{"formula": "zinc-blende GaN", "xc": "GFN1-xTB (tight binding)", "average volume per atom [Å3/atom]": 12.9, "observed": "GaN (P63mc): volume = 11.52 Å³/atom (diffraction)"}
{"formula": "lead hafnium zirconium oxide (Pb₂HfZrO₆)", "sg": "P4/mmm, no. 123", "xc": "MACE-MPA-0 (machine-learned potential)", "average volume per atom [Å3/atom]": 14.6}
{"formula": "SnAl2", "sg": "Immm", "case": "at 2 GPa", "xc": "PET-OMAD-S (machine-learned potential)", "average volume per atom [Å3/atom]": 19.3}
{"formula": "AlB2-type NbB₂", "xc": "r²SCAN", "average volume per atom [Å3/atom]": 9.3}